First-principles data

ordered Ga₀.₅Al₀.₅P [Cm], Zn_Ga defect (site 2 of 2), x_Zn = 12.5% | GGA-PBE | cell length a 14.46 Å | lattice constant b 3.878 Å | lattice parameter c 6.710 Å | average of the 4 shortest interatomic distances from the doping site 2.377 Å | lattice volume change on a per-atom basis -0.168 %
Ba2SrPbO [P4/mmm], Zr substituting for Sr, under +3.6% of biaxial strain in the (001) plane, 25% Zr | GGA-PBE | cell length a 5.704 Å | lattice parameter c 5.060 Å | average of the 2 shortest interatomic distances from the doping site 2.068 Å | lattice volume change on a per-atom basis -1.865 %
ordered MgS₀.₅Se₀.₅ [P4̄m2], I_Se defect, substituted fraction x = 1/8 | r²SCAN | cell length a 4.127 Å | lattice parameter c 5.839 Å | average of the 4 shortest interatomic distances from the doping site 2.953 Å | lattice volume change on a per-atom basis 2.218 %
ordered In₀.₂₅Ga₀.₇₅N [P6₃mc], Ge_Ga defect, substituted fraction x = 1/12 | r²SCAN | cell length a 6.561 Å | lattice parameter c 5.332 Å | average of the 4 shortest interatomic distances from the doping site 1.911 Å | lattice volume change on a per-atom basis 0.814 %
WNbCN [P3m1] | GGA-PBE | cell length a 2.963 Å | lattice parameter c 5.573 Å
VNbO₅ [Cm] | GGA-PBEsol | cell length a 12.25 Å | lattice constant b 3.699 Å | lattice parameter c 4.009 Å | density ρ 4.093 g/cm³ | average nearest-neighbour interatomic distance 1.758 Å | angle β between the conventional lattice vectors a and c 90.82 °
PdNiGeSi [Pmn21], Ga substituting for Ge, 1 in 8 | GGA-PBEsol | cell length a 3.408 Å | lattice constant b 5.479 Å | lattice parameter c 5.942 Å | average of the 8 shortest interatomic distances from the doping site 2.577 Å | lattice volume change on a per-atom basis -0.163 %
NbC, (0001)-oriented film, approximately 9 Å thick | GGA-PBE | cell length a 3.712 Å | average nearest-neighbour interatomic distance 2.100 Å | height difference Δz between the highest and lowest atoms 6.705 Å
TiSi₄C₅ [R3m], P_Si defect (site 2 of 4), substituted fraction x = 1/16 | r²SCAN | cell length a 3.104 Å | lattice parameter c 38.90 Å | average of the 4 shortest interatomic distances from the doping site 1.842 Å | lattice volume change on a per-atom basis -0.395 %
Si [Ia-3], Al substituting for Si, 1 in 32 | r²SCAN | cell length a 6.650 Å | average of the 4 shortest interatomic distances from the doping site 2.473 Å | lattice volume change on a per-atom basis 0.319 %
ordered In₀.₂₅Ga₀.₇₅S [P3m1], Cl_S defect (site 2 of 4), substituted fraction x = 1/16 | PBE+D3(BJ) | cell length a 3.647 Å | lattice parameter c 15.96 Å | average of the 3 shortest interatomic distances from the doping site 2.737 Å | lattice volume change on a per-atom basis 0.395 %
HfSSe [P3m1] | PBE+D3(BJ) | cell length a 3.656 Å | lattice parameter c 5.927 Å
NiAuO₂ [P4̄m2], Cl_O defect (next to 4 Ni), x_Cl = 12.5% | GGA-PBEsol | cell length a 3.039 Å | lattice parameter c 11.07 Å | average of the 4 shortest interatomic distances from the doping site 2.107 Å | lattice volume change on a per-atom basis 8.303 %
ordered W₀.₇₅Mo₀.₂₅O₃ [Amm2], N_O defect (site 1 of 5), substituted fraction x = 1/24 | GGA-PBE | cell length a 5.348 Å | lattice constant b 10.70 Å | lattice parameter c 8.062 Å | average nearest-neighbor distance at the doped site 1.708 Å | lattice volume change on a per-atom basis 0.230 %
TaTiBa₂O₆ [Cmmm], F_O defect (next to 2 Ti), substituted fraction x = 1/18 | GGA-PBEsol | cell length a 8.056 Å | lattice constant b 8.065 Å | lattice parameter c 4.069 Å | average of the 2 shortest interatomic distances from the doping site 2.198 Å | lattice volume change on a per-atom basis 0.667 %
Al₂In₄N₅P [Cm], Ga_Al defect (site 2 of 2), substituted fraction x = 1/4 | GGA-PBEsol | cell length a 18.36 Å | lattice constant b 3.420 Å | lattice parameter c 5.777 Å | average of the 3 shortest interatomic distances from the doping site 2.017 Å | lattice volume change on a per-atom basis 0.572 %
HfO2 [P42/nmc], Si substituting for Hf, 1 in 8 | GGA-PBEsol | cell length a 3.551 Å | lattice parameter c 5.021 Å | average of the 4 shortest interatomic distances from the doping site 1.703 Å | lattice volume change on a per-atom basis -2.208 %
TiSi₆C₇ [R3m], Al_Si defect (site 6 of 6), x_Al = 5.56% | GGA-PBEsol | cell length a 3.112 Å | lattice parameter c 53.96 Å | average of the 4 shortest interatomic distances from the doping site 1.995 Å | lattice volume change on a per-atom basis 0.790 %
Ga3AlP2As2 [R3m] | GGA-PBE | cell length a 3.975 Å | lattice parameter c 38.97 Å
calcite-type InBO3 [R-3c], N substituting for O, 16.7% N | r²SCAN | cell length a 4.895 Å | lattice parameter c 15.66 Å | average nearest-neighbor distance at the doped site 1.455 Å | lattice volume change on a per-atom basis 2.451 %
NbTa₂TiC₄ [Cmmm], Ge_C defect (next to 1 Nb, 4 Ta and 1 Ti), x_Ge = 25% | LDA | cell length a 6.658 Å | lattice constant b 9.121 Å | lattice parameter c 3.202 Å | average of the 6 shortest interatomic distances from the doping site 2.467 Å | lattice volume change on a per-atom basis 14.91 %
AlIn₂As₂Sb [Imm2] | GGA-PBE | cell length a 4.352 Å | lattice constant b 4.385 Å | lattice parameter c 18.54 Å | density ρ 4.960 g/cm³ | average nearest-neighbour interatomic distance 2.631 Å | shortest interatomic contact 2.548 Å
Zn₃HgS₃Se [P3m1] | GGA-PBEsol | cell length a 3.913 Å | lattice parameter c 12.97 Å
HfSiO4 [I41/amd] | LDA | cell length a 6.532 Å | lattice parameter c 5.937 Å [experiment: a = 6.58, c = 5.98 Å (hafnon, zircon type, X-ray diffraction)]
ReMo₂TaS₈ [Pmm2] | r2SCAN+D3(BJ) | cell length a 3.236 Å | lattice constant b 11.97 Å | lattice parameter c 5.558 Å
ordered Na₀.₅K₀.₅Cl [R3̄m] | GGA-PBE | cell length a 4.249 Å | lattice parameter c 21.07 Å | density ρ 2.011 g/cm³ | average nearest-neighbour interatomic distance 2.966 Å | shortest interatomic contact 2.911 Å [experiment: Na0.5K0.5Cl (alloy, Fm-3m): density 2.0538 g/cm³ (X-ray density from lattice constant)]
orthorhombic NiGe [Pnma] | GGA-PBEsol | cell length a 5.307 Å | lattice constant b 3.452 Å | lattice parameter c 5.728 Å | density ρ 8.311 g/cm³ | average nearest-neighbour interatomic distance 2.324 Å | shortest interatomic contact 2.324 Å [experiment: a = 5.4, b = 3.45, c = 5.85 Å (powder, X-ray diffraction, on the paper's own axes)]
SnSi₂Ge₃ [I4̄m2] | GGA-PBE | cell length a 4.100 Å | lattice parameter c 17.44 Å | density ρ 4.450 g/cm³ | average nearest-neighbour interatomic distance 2.485 Å | d_min (non-H atoms only) 2.456 Å
rock-salt TiN [Fm-3m] | GGA-PBEsol | cell length a 4.206 Å [experiment: a = 4.242 Å (X-ray diffraction)]
VGaC₂ [P1] | GGA-PBEsol (remark: doubtful) | cell length a 3.279 Å | lattice constant b 5.569 Å
orthorhombic tridymite (SiO₂) [C222₁] | GGA-PBE | cell length a 5.033 Å | lattice constant b 8.902 Å | lattice parameter c 8.379 Å | density ρ 2.126 g/cm³ | average nearest-neighbour interatomic distance 1.621 Å | shortest interatomic contact 1.616 Å [experiment: a = 5.034, b = 8.755, c = 8.212 Å (diffraction, on the paper's own axes), density 2.26 g/cm³ (α-tridymite)]
Zr₂HfSiO₈ [I4̄] | GGA-PBEsol | cell length a 4.940 Å | lattice parameter c 10.37 Å